First-principles data

At the HSE06 level, orthorhombic Cd2HgSeTe2 in Cmc2_1 shows a calculated maximum bandgap in the neighbourhood of the Fermi energy of 0.981 eV and a calculated energy gap between occupied and unoccupied states of 0.981 eV. According to GGA-PBEsol, a Pd dopant on a Cu site in rhombohedral CuGaTi2O6 in R3 (1 in 4) (remark: doubtful) has a calculated maximum bandgap in the neighbourhood of the Fermi energy of 0.492 eV. According to HSE06, an Au dopant on a Li site in ferroelectric lithium niobate (1 in 8) has a calculated maximum bandgap in the neighbourhood of the Fermi energy of 3.647 eV and a calculated energy gap between occupied and unoccupied states of 3.647 eV. When undoped LiNbO3 (R3c) is measured, the band gap is 4.0 eV (approximate). At the r2SCAN+rVV10 level, ScVO3 in Pnma shows a calculated maximum bandgap in the neighbourhood of the Fermi energy of 0.345 eV and a calculated energy gap between occupied and unoccupied states of 0.336 eV. At the HSE06 level, a neutral In interstitial in monoclinic InGaP2 in Cm (32-atom cell) shows a calculated maximum bandgap in the neighbourhood of the Fermi energy of 1.412 eV and a calculated energy gap between occupied and unoccupied states of 0.000 eV. As measured, undoped InGaP2 (phase not stated) has a band gap of 1.8 eV. At the r²SCAN level, Cs2AgIrCl6 in Fm-3m shows a calculated maximum bandgap in the neighbourhood of the Fermi energy of 1.054 eV and a calculated energy gap between occupied and unoccupied states of 1.054 eV. According to HSE06, a Zn dopant on a Cd site (site 2 of 2) in monoclinic AgCd2InS4 in Cm (1 in 8) has a calculated maximum bandgap in the neighbourhood of the Fermi energy of 1.293 eV and a calculated energy gap between occupied and unoccupied states of 1.293 eV. At the HSE06 level, a Ge dopant on a Ga site in hexagonal InGaS3 in P6_1 (1 in 6) shows a calculated maximum bandgap in the neighbourhood of the Fermi energy of 2.332 eV and a calculated energy gap between occupied and unoccupied states of 0.000 eV. In experiments on undoped InGaS3 (P61), the band gap is 2.73 eV (imaging spectroscopic ellipsometry). According to PBE0-1/3, orthorhombic K2CdSn in Cmcm has a calculated maximum bandgap in the neighbourhood of the Fermi energy of 1.164 eV and a calculated energy gap between occupied and unoccupied states of 1.164 eV. At the r2SCAN+D3(BJ)-ATM level, a Cd dopant on an Al site (site 1 of 2) in monoclinic In3AlAs4 in Pm (1 in 4) (remark: doubtful) shows a calculated maximum bandgap in the neighbourhood of the Fermi energy of 0.499 eV. According to TM, an Al dopant on a B site in tetragonal CuBS2 in I-42d (1 in 10) has a calculated maximum bandgap in the neighbourhood of the Fermi energy of 1.770 eV and a calculated energy gap between occupied and unoccupied states of 1.770 eV. Experiment gives CuBS2 (I-42d) an optical gap of 3.61 eV (at an unstated temperature, by diffuse reflectance, on a powder). According to HSEsol, t-zirconia has a calculated maximum bandgap in the neighbourhood of the Fermi energy of 5.674 eV and a calculated energy gap between occupied and unoccupied states of 5.674 eV. Experimentally, it has a band gap of 5.8 eV (tetragonal).